Computed values

In the lab, Mg0.2Zn0.8O (alloy, Fm-3m) shows a smallest direct gap of 4.73 eV (film, abstract says band gap). Within HSE06@PBE, ordered Mg0.2Zn0.8O (P3m1, No. 156) ((0001) in-plane biaxial strain of +1%) is found to have a calculated minimum vertical band gap of 2.765 eV. Within DFT (PBE), ScGaO3 (R3c) (at 5 GPa) is found to have a calculated minimum vertical band gap of 3.999 eV. Within DFT (PBE), ordered Ge0.3Si0.7 (R3m, No. 160) is found to have a calculated minimum vertical band gap of 1.057 eV. ordered W0.25Mo0.75S2 (Pmm2, No. 25) ((010) in-plane biaxial strain of +1.5%) was studied in DFT-LDA, where its calculated minimum vertical band gap equals 1.249 eV. diyttrium triselenide (Y2Se3) (Pnma, No. 62) (ε_biax = +2% in the (001) plane, all other strains zero) was studied in HSE06@PBE, where its calculated minimum vertical band gap equals 1.287 eV. Within PBEsol0, ScYAl2O6 (P-3m1) (-2% biaxial strain in the (0001) plane) is found to have a calculated minimum vertical band gap of 6.590 eV. Within optB88-vdW, Li6S2HBr (C2) is found to have a calculated minimum vertical band gap of 4.034 eV. In experiments on PtS (tetragonal, B17, P42/mmc), the band gap is 0.64 eV (polycrystal, thermal gap, p-type). platinous sulfide (PtS) (P42/mmc, No. 131) ((001) in-plane biaxial strain of +1.5%) was studied in GW (G0W0@PBE), where its calculated minimum vertical band gap equals 1.448 eV.